{"compound": "Pt2Y", "space_group": "Fd-3m", "system": "neutral platinum-on-yttrium antisite defect (Pt(Y)), 24-atom cell", "method": "DFT-LDA", "average outward breathing displacement of the defect's nearest neighbours [angstrom]": -0.054, "maximum atomic displacement in the host lattice [angstrom]": 0.339}
{"compound": "Bi4Se3Te3", "space_group": "Pm", "system": "neutral bismuth-site vacancy (V(Bi)) (site 3 of 8), 40-atom cell, from the pure elements", "method": "MACE-MPA-0+D3(BJ) (machine-learned potential)", "E_f [eV]": 2.20}
{"compound": "Mo2WO9", "space_group": "P-3m1", "method": "DFT (PBEsol)", "average volume per atom [Å^3/atom]": 13.7}
{"compound": "SbPO4", "space_group": "P21/m", "method": "PBE+D4", "average volume per atom [Å^3/atom]": 13.6}
{"compound": "As3P (10-11) surface", "space_group": "R-3m", "system": "10.8 Å film", "method": "SCAN", "electron work function [eV]": 4.58}
{"compound": "In2AlGaTe4", "space_group": "P3m1", "system": "Ge substituting for Al, 1 in 4", "method": "PBEsol0", "remark": "doubtful", "total spin moment per cell [μB]": 0.500, "largest atomic spin magnetic moment [μB]": 0.090}
{"compound": "In2BrI", "space_group": "Amm2", "system": "sheet, 3 layers", "method": "rVV10", "remark": "doubtful", "E_vac − E_CBM [eV]": 3.56}
{"compound": "Li4I3Cl", "space_group": "Pm-3m", "method": "DFT (PBE)", "elastic-constant Debye temperature T_D [K]": 213.9}
{"compound": "epsilon-InSe", "space_group": "P-6m2", "system": "sheet, 1 layer", "method": "optB88-vdW", "E_vac − E_CBM [eV]": 4.83, "lab value": "InSe (layered, R3m): electron affinity = 4.45 eV (few layers)"}
{"compound": "KNaTa2O6", "space_group": "P4/mmm", "system": "nitrogen substituting for oxygen (N(O)) (4-fold site), 1 in 24", "method": "r2SCAN meta-GGA", "total spin moment per cell [μB]": 1, "largest atomic spin magnetic moment [μB]": 0.594}
{"compound": "Hg2SSe (11-20) surface", "space_group": "P3m1", "system": "4.3 Å film", "method": "PBE+D3", "E_vac − E_CBM [eV]": 3.96}
{"compound": "4H-SnS2", "method": "r²SCAN+rVV10", "remark": "doubtful: it includes the strain energy of another functional's geometry", "E_f [eV per atom]": -0.58, "lab value": "SnS2 (P-3m1): formation enthalpy = -154 kJ/mol (298 K)"}
{"compound": "CdZnTe2", "space_group": "R3m", "method": "DFT (PBE)", "E_f [eV per atom]": -0.45}
{"compound": "SnBi", "system": "(100) film, about 9 Å thick, with Pb for the outermost Sn", "method": "r2SCAN meta-GGA", "electron work function [eV]": 4.00}
{"compound": "Cs2ScInF6", "space_group": "Fm-3m", "method": "DFT (PBE)", "bulk modulus B_0 [GPa]": 31}
{"compound": "TaNiAl2 (100) surface", "space_group": "I-4m2", "system": "5.6 Å film", "method": "DFT (PBE)", "remark": "doubtful: it includes the strain energy of another functional's geometry", "surface formation energy [J/m²]": 1.89}
{"compound": "Zn2SeTe (11-20) surface", "space_group": "R3m", "system": "4.2 Å film", "method": "DFT (PBE)", "E_vac − E_CBM [eV]": 3.27}
{"compound": "Mg2Ge2C2SeS", "space_group": "Fmm2", "method": "r2SCAN meta-GGA", "average volume per atom [Å^3/atom]": 17.4}
{"compound": "hcp Fe", "space_group": "P63/mmc", "system": "(10-10) surface, 17.0 Å film", "method": "PET-OMAD-S (machine-learned potential)", "surface formation energy [J/m²]": 3.26, "lab value": "Fe (bcc, Im-3m): mean surface energy = 2.1 J/m²"}
{"compound": "fcc Ag (110) surface", "system": "4.4 Å film", "method": "SCC-DFTB (tight binding)", "N(E) within ~0.2 eV of E_F [states/eV per atom]": 0.423}
{"compound": "NiAl3", "space_group": "Pnma", "method": "DFT (PBE)", "E_f [eV per atom]": -0.42, "lab value": "formation enthalpy = -152 kJ/mol (ε, 298 K)"}
{"compound": "SnGeSTe", "space_group": "Cm", "method": "HSE06@PBE", "calculated minimum direct band gap [eV]": 0.679}
{"compound": "Mg3Zn2CdO6", "space_group": "P31m", "system": "gallium substituting for zinc (Ga(Zn)), 1 in 6", "method": "r²SCAN+rVV10", "ΔE_sub [eV]": -0.26}
{"compound": "GaAlN2", "space_group": "P3m1", "method": "PBE0@PBE", "calculated energy band gap [eV]": 4.64}